DFT results

formula; space group; system; method; remark; result; experimental value
HfMoSi2C4; #156; (0001) biaxial strain, ε = -2%; r2SCAN meta-GGA; -; minimum optical phonon frequency ω_min at the Γ point (imaginary modes negative) 18.33 cm⁻¹; -
CuAg3Si2Se6; #1; under an applied pressure of 1.5 GPa; PET-MAD-S 1.6 (machine-learned potential); -; atomic volume 22.8 Å³/atom; -
LiBaBi; P4/nmm; -; DFT (PBEsol); -; "VRH shear modulus G 19.18 GPa; Young's modulus E in the Hill approximation 47.46 GPa; second-order elastic constant C11 61.10 GPa; second-order elastic constant C12 14.28 GPa; second-order elastic constant C13 18.95 GPa; second-order elastic constant C33 45.53 GPa"; -
Y2ZrIr3; #164; -; PET-OMat-S (machine-learned potential); -; ΔHf -0.80 eV atom⁻¹; -
Sc6WO12; #148; -; HSE06 hybrid DFT; -; theoretical bandgap energy 4.79 eV; -
MoN; #194; uniaxial [0001] strain of -0.75%; DFT (PBEsol); -; atomic volume 9.8 Å³/atom; unstrained MoN (P63mc): volume = 10.01 Å³/atom (diffraction)
MoInOCl4; C2; -; PBEsol+DMFT; -; "long-time d-shell moment in the paramagnet (maximum over sites) 0.864 μ_B; largest equal-time local magnetic moment of any d shell 1.703 μ_B"; -
Ba2CrTeO6; #225; -; r2SCAN meta-GGA; -; minimum optical phonon frequency ω_min at the Γ point (imaginary modes negative) 124.6 cm⁻¹; -
Mg5ZnO6; R32; -1% biaxial strain in the (0001) plane; r2SCAN meta-GGA; -; "E_strain 2.054 meV per atom; mean biaxial stress (tension positive) -2.914 GPa"; -
CuInSn; #131; -; LAK; -; DOS within ~0.4 eV of EF 0.300 states/eV per atom; -
MgAgAs; #129; -; PET-MAD-S 1.6 (machine-learned potential); -; B0 71 GPa; -
CsNa2BiBr6; R3; +2.4% biaxial strain in the (0001) plane, other dimensions held; r2SCAN meta-GGA; without LO-TO splitting; highest optical phonon frequency at Γ 161 cm⁻¹; -